First-principles data

r²SCAN gives cesium iodate in Pmn2$_1$ a strongest Raman line of 768 cm-1, a strongest Raman line percent of area of 44, a strongest Raman line efficiency of 690 ×10⁻⁹ per cm per sr, a total Raman efficiency of 1600 ×10⁻⁹ per cm per sr and a mean electronic permittivity of 3.19. r²SCAN gives Cl1 N1 Zn2 in Pna2$_1$ a strongest Raman line of 118 cm-1, a strongest Raman line percent of area of 24, a strongest Raman line efficiency of 150 ×10⁻⁹ per cm per sr, a total Raman efficiency of 630 ×10⁻⁹ per cm per sr and a mean electronic permittivity of 4.34. r²SCAN predicts that As3 Mg2 P1 Si2 in C2 has a strongest Raman line of 150 cm-1, a strongest Raman line percent of area of 19, a strongest Raman line efficiency of 370 ×10⁻⁹ per cm per sr, a total Raman efficiency of 2000 ×10⁻⁹ per cm per sr and a mean electronic permittivity of 8.46. r²SCAN gives YBi3V4O16 in C222 a strongest Raman line of 886 cm-1, a strongest Raman line percent of area of 31, a strongest Raman line efficiency of 800 ×10⁻⁹ per cm per sr, a total Raman efficiency of 2600 ×10⁻⁹ per cm per sr and a mean electronic permittivity of 4.99. r²SCAN predicts that TeO2 in Fdd2 has a strongest Raman line of 452 cm-1, a strongest Raman line percent of area of 31, a strongest Raman line efficiency of 330 ×10⁻⁹ per cm per sr, a total Raman efficiency of 1100 ×10⁻⁹ per cm per sr and a mean electronic permittivity of 4.40. In the lab, TeO2 (alpha, tetragonal paratellurite, P41212) shows an electronic permittivity of 5.38 (single crystal, along c, 300 K, FT-IR reflectance). r²SCAN predicts that Ca1 Hf2 O6 Sr1 in Imm2 has a strongest Raman line of 105 cm-1, a strongest Raman line percent of area of 20, a strongest Raman line efficiency of 37 ×10⁻⁹ per cm per sr, a total Raman efficiency of 190 ×10⁻⁹ per cm per sr and a mean electronic permittivity of 4.08. r²SCAN gives Mg2GeO4 in Pnma a strongest Raman line of 756 cm-1, a strongest Raman line percent of area of 62, a strongest Raman line efficiency of 130 ×10⁻⁹ per cm per sr, a total Raman efficiency of 200 ×10⁻⁹ per cm per sr and a mean electronic permittivity of 3.00. r²SCAN predicts that magnesium zirconate in R3c has a strongest Raman line of 220 cm-1, a strongest Raman line percent of area of 14, a strongest Raman line efficiency of 51 ×10⁻⁹ per cm per sr, a total Raman efficiency of 360 ×10⁻⁹ per cm per sr and a mean electronic permittivity of 4.02. r²SCAN predicts that alpha-cristobalite silica has a strongest Raman line of 419 cm-1, a strongest Raman line percent of area of 43, a strongest Raman line efficiency of 28 ×10⁻⁹ per cm per sr, a total Raman efficiency of 64 ×10⁻⁹ per cm per sr and a mean electronic permittivity of 2.20. Experiment gives SiO2 (P41212) an electronic permittivity of 2.202 (along c). r²SCAN predicts that tetragonal tantalum oxyphosphate has a strongest Raman line of 670 cm-1, a strongest Raman line percent of area of 52, a strongest Raman line efficiency of 790 ×10⁻⁹ per cm per sr, a total Raman efficiency of 1500 ×10⁻⁹ per cm per sr and a mean electronic permittivity of 3.72. r²SCAN gives O13 Pb4 Ta2 Zr2 in P1 a strongest Raman line of 133 cm-1, a strongest Raman line percent of area of 15, a strongest Raman line efficiency of 390 ×10⁻⁹ per cm per sr, a total Raman efficiency of 2600 ×10⁻⁹ per cm per sr and a mean electronic permittivity of 5.48. r²SCAN gives wolframite-type gallium niobate a strongest Raman line of 826 cm-1, a strongest Raman line percent of area of 22, a strongest Raman line efficiency of 290 ×10⁻⁹ per cm per sr, a total Raman efficiency of 1300 ×10⁻⁹ per cm per sr and a mean electronic permittivity of 5.02. r2SCAN+rVV10 and r2SCAN predicts that iodosyl trifluoride in P2$_1$2$_1$2$_1$ has a strongest Raman line of 601 cm-1, a strongest Raman line percent of area of 22, a strongest Raman line efficiency of 400 ×10⁻⁹ per cm per sr, a total Raman efficiency of 1800 ×10⁻⁹ per cm per sr and a mean electronic permittivity of 2.96. r²SCAN gives Ho(CH$_3$ON)$_2$(HCO$_2$)$_3$ in C2 a strongest Raman line of 75 cm-1, a strongest Raman line percent of area of 8, a strongest Raman line efficiency of 52 ×10⁻⁹ per cm per sr, a total Raman efficiency of 630 ×10⁻⁹ per cm per sr and a mean electronic permittivity of 2.56. r²SCAN predicts that gallium monoxide in Imm2 has a strongest Raman line of 346 cm-1, a strongest Raman line percent of area of 42, a strongest Raman line efficiency of 130 ×10⁻⁹ per cm per sr, a total Raman efficiency of 320 ×10⁻⁹ per cm per sr and a mean electronic permittivity of 4.10. r²SCAN predicts that Ag2 As1 Cu1 O4 in P1 has a strongest Raman line of 176 cm-1, a strongest Raman line percent of area of 22, a strongest Raman line efficiency of 8500 ×10⁻⁹ per cm per sr, a total Raman efficiency of 39000 ×10⁻⁹ per cm per sr and a mean electronic permittivity of 6.28. r2SCAN+rVV10 and r2SCAN gives Ba1 O1 Te1 Zn1 in P6$_3$mc a strongest Raman line of 145 cm-1, a strongest Raman line percent of area of 33, a strongest Raman line efficiency of 220 ×10⁻⁹ per cm per sr, a total Raman efficiency of 680 ×10⁻⁹ per cm per sr and a mean electronic permittivity of 5.53. r²SCAN gives Bi10O12(SeO4)3 in C2 a strongest Raman line of 822 cm-1, a strongest Raman line percent of area of 12, a strongest Raman line efficiency of 250 ×10⁻⁹ per cm per sr, a total Raman efficiency of 2200 ×10⁻⁹ per cm per sr and a mean electronic permittivity of 4.75. r²SCAN gives Al1 Cu1 Ge1 S4 in I-4 a strongest Raman line of 315 cm-1, a strongest Raman line percent of area of 39, a strongest Raman line efficiency of 4900 ×10⁻⁹ per cm per sr, a total Raman efficiency of 13000 ×10⁻⁹ per cm per sr and a mean electronic permittivity of 6.53. r²SCAN gives La5 N1 O2 S4 in C2/m a strongest Raman line of 250 cm-1, a strongest Raman line percent of area of 14, a strongest Raman line efficiency of 210 ×10⁻⁹ per cm per sr, a total Raman efficiency of 1500 ×10⁻⁹ per cm per sr and a mean electronic permittivity of 5.92. r2SCAN+rVV10 and r2SCAN gives MgInAlTe4 in I-4 a strongest Raman line of 96 cm-1, a strongest Raman line percent of area of 55, a strongest Raman line efficiency of 7900 ×10⁻⁹ per cm per sr, a total Raman efficiency of 14000 ×10⁻⁹ per cm per sr and a mean electronic permittivity of 7.07. r²SCAN gives FeGe4P4 in P1 a strongest Raman line of 419 cm-1, a strongest Raman line percent of area of 14, a strongest Raman line efficiency of 5500 ×10⁻⁹ per cm per sr, a total Raman efficiency of 40000 ×10⁻⁹ per cm per sr and a mean electronic permittivity of 16.51. r²SCAN gives strontium pyroborate in P2$_1$/c a strongest Raman line of 1243 cm-1, a strongest Raman line percent of area of 14, a strongest Raman line efficiency of 12 ×10⁻⁹ per cm per sr, a total Raman efficiency of 81 ×10⁻⁹ per cm per sr and a mean electronic permittivity of 2.73. r²SCAN gives chalcopyrite ZnSiP2 in I-42d a strongest Raman line of 188 cm-1, a strongest Raman line percent of area of 38, a strongest Raman line efficiency of 530 ×10⁻⁹ per cm per sr, a total Raman efficiency of 1400 ×10⁻⁹ per cm per sr and a mean electronic permittivity of 9.49. Experiment gives ZnSiP2 (I-42d) an electronic permittivity of 9.26 (in the basal plane, 300 K, infrared reflectivity).